Calculated properties

GW (G0W0@PBE) run on rhombohedral WSSe (R3m), +0.75% isotropic strain within the (0001) plane finished: calculated VBM–CBM gap = 1.22 eV [experiment: WSSe (R3m): optical gap = 1.77 eV (film, 1 layer, 295 K, micro-photoluminescence peak)]
DFT-PBEsol run on orthorhombic BaCuF₄ (Cmc2₁), -1% uniaxial deformation along [001] finished: calculated VBM–CBM gap = 0.00 eV
DFT-PBE run on Ir5Sn7 (I4mm), -1.5% biaxial strain in the (001) plane finished: calculated VBM–CBM gap = 0.00 eV
DFT-r2SCAN run on trigonal Ga₅Al₃Te₈ (P3m1) finished: calculated VBM–CBM gap = 0.59 eV
BLYP run on rhombohedral Nb₂Ta₃Ru₃ (R3̄m), at 12 GPa finished: calculated VBM–CBM gap = 0.00 eV
DFT (LDA) run on GeBiSb3Te7 (P3m1), -0.8% uniaxial strain along [1-100] (remark: doubtful: the gap is so narrow that the bands may be crossed or inverted) finished: calculated VBM–CBM gap = 0.14 eV
HSE06@PBE run on monoclinic CdHgZn₃Te₅ (Cm), +1% uniaxial deformation along [001] finished: calculated VBM–CBM gap = 1.42 eV
DFT-PBEsol run on monoclinic lutetium niobate (LuNbO₄) (P2₁) (remark: doubtful) finished: calculated VBM–CBM gap = 2.68 eV
DFT (LDA) run on ScGa2N3 (P3m1) finished: calculated VBM–CBM gap = 2.22 eV
HSE06@PBE run on zincblende zinc sulfide, +0.75% uniaxial deformation along [111] finished: calculated VBM–CBM gap = 3.36 eV [experiment: unstrained ZnS (sphalerite, F-43m): band gap = 3.54 eV (298 K)]
DFT (LDA) run on Mg2AsI (R3m) finished: calculated VBM–CBM gap = 0.76 eV
DFT (LDA) run on monoclinic ScInN₂ (C2/m) finished: calculated VBM–CBM gap = 1.38 eV
HSE06@PBE run on orthorhombic HZO (HfZrO₄) (Cmmm), +3% [100] uniaxial strain, lateral dimensions fixed finished: calculated VBM–CBM gap = 5.48 eV
DFT-r2SCAN run on high quartz (silica), +3% (0001) biaxial strain, out-of-plane dimension fixed finished: calculated VBM–CBM gap = 5.82 eV [experiment: unstrained SiO2 (amorphous, fused silica): band gap = 9.0 eV (298 K)]
PBE+D3(BJ) run on trigonal Cd₂Zn₂S₃Se (P3m1), +3.6% [11̄00] uniaxial strain, lateral dimensions fixed finished: calculated VBM–CBM gap = 0.79 eV
DFT-PBE run on tetragonal HfZrN₂ (P4mm), -1% isotropic strain within the (001) plane finished: calculated VBM–CBM gap = 0.00 eV
DFT-HSE06 run on B20 RuGe (P2₁3) finished: calculated VBM–CBM gap = 0.60 eV [experiment: band gap = 0.15 eV (B20 cubic, ceramic, electrical resistivity)]
DFT-PBEsol run on CsTlAs2F12 (P-1), -3.6% biaxial strain in the (001) plane finished: calculated VBM–CBM gap = 3.87 eV
PW91 run on trigonal GaAlN₂ (P3m1), +1.5% isotropic strain within the (0001) plane finished: calculated VBM–CBM gap = 2.50 eV
DFT-PBE run on tetragonal Ca₂ScVO₆ (I4/m), +2% (001) biaxial strain, out-of-plane dimension fixed finished: calculated VBM–CBM gap = 1.48 eV
rev-vdW-DF2 run on W2SSe3 (P-3m1), at 0.5 GPa finished: calculated VBM–CBM gap = 0.59 eV
LDA+SOC run on double perovskite Cs₂KAgF₆ finished: calculated VBM–CBM gap = 0.00 eV
HSE06@PBE run on monoclinic In₄TeSeS₂ (Pm), -1.5% isotropic strain within the (001) plane finished: calculated VBM–CBM gap = 0.77 eV
DFT-PBE run on trigonal Cs₂CuScCl₆ (P3̄m1), -1.5% (112̄0) biaxial strain, out-of-plane dimension fixed finished: calculated VBM–CBM gap = 1.60 eV
GW (G0W0@PBE) run on HfO2 (Pca21) finished: calculated VBM–CBM gap = 5.88 eV [experiment: HfO2 (phase not stated): band gap = 5.6 eV (approximate, gate dielectric)]
DFT-r2SCAN run on Cd2SnMgO4 (P4mm), at 5 GPa finished: calculated VBM–CBM gap = 0.82 eV
DFT-PBEsol run on Ta3NbO10 (Pm), +3% biaxial strain in the (100) plane finished: calculated VBM–CBM gap = 1.56 eV
DFT-PBEsol run on orthorhombic KVOS (Pmm2), keeping the KVOSe lattice finished: calculated VBM–CBM gap = 0.00 eV
HSEsol run on tetragonal In₂AgCuCl₈ (P4̄) finished: calculated VBM–CBM gap = 2.93 eV
optB88-vdW run on CdSn3O4 (P4mm), on the lattice of MgSn3O4 finished: calculated VBM–CBM gap = 0.55 eV
DFT (LDA) run on tetragonal InAlN₂ (P4/mmm) finished: calculated VBM–CBM gap = 1.16 eV [experiment: Al0.5In0.5N (alloy, wurtzite, P63mc): optical gap = 2.56 eV (film, sputtered on sapphire, degenerate n-type 10^20-10^21 cm-3, Burstein-Moss shifted)]
GFN1-xTB (tight binding) run on hexagonal NbTi₂MoS₈ (P6̄m2), +0.8% uniaxial deformation along [112̄0] finished: calculated VBM–CBM gap = 0.00 eV